VWCN (Pm, No. 6), at the lattice parameters of WNbCN
functional: TPSS
density of states N(E) averaged over approximately E_F ± 0.2 eV: 0.703 states/eV per atom

GaAlO3 (R32)
functional: SevenNet-0+D3(BJ) (machine-learned potential)
V/N: 9 Å³/atom

AuSbTe2 (R3m), -1.5% biaxial strain in the (11-20) plane
functional: PET-OMAD-S (machine-learned potential)
strain-induced change in total energy: 3.268 meV atom⁻¹
⟨σ_∥⟩ (tension positive): -1.343 GPa

Ga₂InBiO₆ (P3̄m1, No. 164)
functional: DFT-PBEsol
V/N: 12 Å³/atom

ZrTi₂Se₆, 2D slab
functional: DFT-PBEsol
workfunction: 5.4 eV

rutile SnO₂ (P4₂/mnm, No. 136)
functional: MACE-MPA-0 (machine-learned potential)
V/N: 13 Å³/atom
observed: volume = 11.92 Å³/atom (diffraction)

YScIn2N4 (Cm), +4.5% shear strain between [001] and [010]
functional: DFT-PBE
calculated smallest direct gap: 1.164 eV

HfCaO₂F₂ (R3m, No. 160)
functional: DFT-PBEsol
remark: doubtful
harmonic mean of the directional hole effective masses: 6.957 m_e

Zr₂S₃Se, 2D slab, at the lattice parameters of Sn₂S₃Se
functional: DFT-PBEsol
calculated electronic band gap: 0.8 eV

HfLaNO₂ (I2₁2₁2₁, No. 24)
functional: HSE06@PBE
calculated electronic band gap: 3.7 eV
observed: HfLaNO2 (Pnma): band gap = 3.35 eV

NbTaK₂O₆ (P4/mmm, No. 123), applied [001]–[100] shear of +1.8%
functional: DFT-PBEsol
calculated electronic band gap: 1.6 eV
observed: unstrained KTa0.5Nb0.5O3 (alloy): band gap = 3.6 eV

Ag₂Ba₂CSe (P6̄m2, No. 187), 1 GPa
functional: DFT-PBEsol
a: 4.337 Å
c lattice constant: 8.794 Å
density: 6.739 g/cm³
mean NN distance: 2.709 Å
shortest C–X distance (X in the first shell): 2.504 Å
distance from C to its farthest first-shell neighbor: 2.504 Å

Sn₂Si₃C₅ (R3m, No. 160)
functional: MACE-MPA-0 (machine-learned potential)
arithmetic mean of the Voigt and Reuss shear moduli: 96.37 GPa
modulus of elasticity (Hill average): 242.5 GPa
single-crystal elastic constant C11: 293.8 GPa
single-crystal elastic constant C12: 86.16 GPa
single-crystal elastic constant C13: 91.57 GPa
single-crystal elastic constant C33: 390.0 GPa

NbHfAs₄ (Cm, No. 8)
functional: DFT-PBEsol
density of states N(E) averaged over approximately E_F ± 0.2 eV: 0.366 states/eV per atom

HgZnGaSb2 (P2/m)
functional: DFT (LDA)
V/N: 24 Å³/atom

Ti₂SrBaO₆ (Pmm2, No. 25), under uniaxial strain of +0.75% in the [100] direction
functional: DFT-PBEsol
calculated electronic band gap: 1.8 eV
observed: Ba0.5Sr0.5TiO3 (alloy, Pm-3m): optical gap = 3.05 eV (film, spin-coated at 5500 rpm on Si, annealed at 850 C, Tauc plot from reflectance)

Mg₂HgSeTe₂ (P3m1, No. 156), (0001) biaxial strain, ε = -1.2%
functional: DFT-r2SCAN
calculated electronic band gap: 1.0 eV

HfMg₄N₄ (P4̄3m, No. 215)
functional: DFT-PBEsol
calculated smallest direct gap: 2.592 eV

NaI (Fm-3m)
functional: DFT-PBE
electron effective mass: 0.28 m_e

AlInPI (P4mm, No. 99), at the lattice parameters of InGaPI
functional: rev-vdW-DF2
mean NN distance: 2.804 Å
average Al-site bond length (5 nearest neighbors): 2.637 Å

PdPtSe₂S₂ (P2₁/c, No. 14), +1.6% biaxial strain parallel to (001), zero out-of-plane strain
functional: DFT-PBEsol
harmonic mean of the directional hole effective masses: 0.715 m_e
strain-induced change in total energy: 3.867 meV atom⁻¹
⟨σ_∥⟩ (tension positive): 1.885 GPa

SnGeS2Se2 (P2/m)
functional: r2SCAN+rVV10
calculated electronic band gap: 0.6 eV

Ta₂O₅ (I4/mmm, No. 139), 20 GPa
functional: DFT-PBEsol
(V − V_0)/V_0: -15.09 %

Bi₂LaLi (P4/nmm, No. 129)
functional: DFT-r2SCAN
V/N: 29 Å³/atom